Simulation summary

r2SCAN predicts that trigonal TaMoTiO6 in P-31c (uniaxial strain ∥ [11-20]: +3%) has a lattice constant c of 8.794 Å, a density of 6.832 g/cm³, a mean distance to the nearest neighbour of 1.994 Å, a shortest distance from Ta to its first shell of neighbours of 1.987 Å, a longest distance from Ta to its first shell of neighbours of 2.007 Å and a mean transverse strain of -1.059 %.
rev-vdW-DF2 gives trigonal Ti5S2Se4Te4 in P3m1 a density of 5.412 g/cm³, a mean distance to the nearest neighbour of 2.591 Å, a lattice constant a of 3.574 Å, a lattice constant c of 31.34 Å and a mean distance from the Ti site to its 6 nearest neighbours of 2.618 Å.
r2SCAN predicts that rhombohedral Cd5Mg2S7 in R3m has a density of 4.023 g/cm³, a mean distance to the nearest neighbour of 2.502 Å, a lattice constant a of 4.114 Å, a lattice constant c of 70.53 Å and a mean distance from the S site to its 4 nearest neighbours of 2.520 Å.
LDA predicts that orthorhombic AlCsTe2 in Immm (under 8 GPa pressure) has a volume of 29.0 Å³/atom.
PBEsol predicts that monoclinic MoWP2As2 in Cm (biaxially strained by +2.25% in the (010) plane) has a density of states within about 0.2 eV of the Fermi level of 0.184 states/eV per atom, an energy relative to the unstrained cell of 17.16 meV/atom and a mean in-plane stress, positive in tension of 7.642 GPa.
HSE06 gives Mo6Al7 in R-3m (-1% uniaxial strain along [0001]) a density of states within about 0.4 eV of the Fermi level of 0.426 states/eV per atom.
PBEsol predicts that PNbO4 in C2/c has a static dielectric constant of 27.9.
rSCAN predicts that HfCSi2O8 in P3 has an electron effective mass of 0.66 m_e.
In the lab, HfPbS3 (Pnma) shows a volume of 23.40 Å³/atom (diffraction). HSE06 predicts that rhombohedral HfPbS3 in R3c has a volume of 23.8 Å³/atom.
PBEsol gives NiAs-type palladium monotelluride ([0001], [1-100] shear strain component = +3.38%) a density of states within about 0.2 eV of the Fermi level of 0.490 states/eV per atom, a mean Fermi velocity of 6.008 10⁵ m/s, an energy relative to the unstrained cell of 1.545 meV/atom and a shear stress of 0.706 GPa.
PET-MAD-S 1.6 (machine-learned potential) gives orthorhombic Cu2ZnGeS4 (CZGS) in Ama2 a volume of 18.9 Å³/atom.
r2SCAN predicts that monoclinic AuCu5Mg8Ge2 in C2/m (under 2 GPa pressure) has a longest distance from Au to its first shell of neighbours of 2.746 Å and a change in volume of -2.525 %.
DD-r²SCANH predicts that tetragonal SnBeLi2Se4 in I-4 (under 1.5 GPa pressure) has a computed smallest direct gap of 3.331 eV.
r2SCAN predicts that CdPbSeTe in P4/nmm (at 3 GPa) (remark: doubtful) has a reflectance at 589 nm of 47.42 %, a refractive index at 589 nm of 4.232 and an extinction coefficient at 589 nm of 2.195.
PBEsol gives rhombohedral Hg6PbTe7 in R3m a volume of 36.1 Å³/atom.
r2SCAN predicts that Mg8Pd2Ag4SnSi in C2/m (at 9 GPa) has a volume of 16.2 Å³/atom.
GAM predicts that orthorhombic SnInHf4 in Cmmm has a volume of 22.0 Å³/atom.
PBEsol gives rhombohedral BiGaCdSe in R3m (remark: without LO-TO splitting) a highest zone-center phonon of 216 cm-1.
LDA+SOC predicts that tetragonal AgTa in P4/mmm has a density of states within about 0.2 eV of the Fermi level of 0.912 states/eV per atom.
MACE-MPA-0 (machine-learned potential) gives tetragonal Ba5Sb2OS in P4/mmm a lowest optical phonon at the zone centre (negative if imaginary) of -98.04 cm⁻¹.
r2SCAN predicts that orthorhombic Fe2VC in Pna21 (remark: doubtful) has a volume of 10.1 Å³/atom.
MS2 gives cubic IrMnHfGe in F-43m a volume of 14.5 Å³/atom.
r²SCAN+D3(BJ) gives HfSn3S5Te3 in P3m1 a volume of 26.2 Å³/atom.
HSE06 gives hexagonal Ni7Mo in P-6m2 (biaxially strained by +1% in the (0001) plane) a volume of 11.1 Å³/atom.
WC gives cubic InPdZrLi in P-43m a density of states within about 0.4 eV of the Fermi level of 0.325 states/eV per atom.
In experiments on unstrained FeCo (phase not stated), the band gap is 0 eV (metallic, no gap). LDA predicts that B2 FeCo (biaxially strained by +3% in the (110) plane) has a computed band gap of 0.00 eV.
PBEsol gives rhombohedral ZrPbN2 in R-3m an elastic constant C33 of 319.1 GPa, an elastic constant C44 of 77.60 GPa, a Poisson's ratio (Hill average) of 0.246, a longitudinal speed of sound in a polycrystal of 5.571 km/s, a transverse speed of sound in a polycrystal of 3.234 km/s and an elastic Debye temperature of 438.2 K.
PET-OMAD-S (machine-learned potential) predicts that trigonal Sn4Pb2Se5Te in P3m1 has a lowest optical phonon at the zone centre (negative if imaginary) of 27.66 cm⁻¹.
PBEsol gives SrTlO3 in Pm-3m a Poisson's ratio (Hill average) of 0.315, a longitudinal speed of sound in a polycrystal of 4.838 km/s, a transverse speed of sound in a polycrystal of 2.516 km/s and an elastic Debye temperature of 339.9 K.
PBEsol predicts that orthorhombic NiCoRh4Zr2 in Cmmm has a density of states within about 0.2 eV of the Fermi level of 1.021 states/eV per atom.
rev-vdW-DF2 gives orthorhombic CO (carbon monoxide) in Pnma (remark: doubtful) a hole mass (harmonic mean over directions) of 4.989 m_e.
r2SCAN predicts that NaLaPb2O6 in P4/mmm has a volume of 15.0 Å³/atom.